Computed values

Li2Si3B2O10 [I-42d] | r²SCAN | strongest infrared line between 770 and 1250 cm⁻¹: 944 cm⁻¹ | share of the strongest infrared line between 770 and 1250 cm⁻¹ in the strength of all: 23 % | strength of the strongest infrared line between 770 and 1250 cm⁻¹: 3219 km/mol per formula unit | strength per volume of all the infrared lines between 770 and 1250 cm⁻¹: 63.45 km/mol per Å³
willemite-II Si3N4, window: 770 1250 | GGA-PBEsol | strongest infrared line between 770 and 1250 cm⁻¹: 825 cm⁻¹ | strength of the strongest infrared line between 770 and 1250 cm⁻¹: 8423 km/mol per formula unit | strength per volume of all the infrared lines between 770 and 1250 cm⁻¹: 127.14 km/mol per Å³ | share of the strongest infrared line between 770 and 1250 cm⁻¹ in the strength of all: 89 % | highest vibration at Γ, without the longitudinal shift: 920 cm⁻¹; vs experiment: Si3N4 (P63/m): highest zone-centre phonon = 1047 cm⁻¹ (Raman)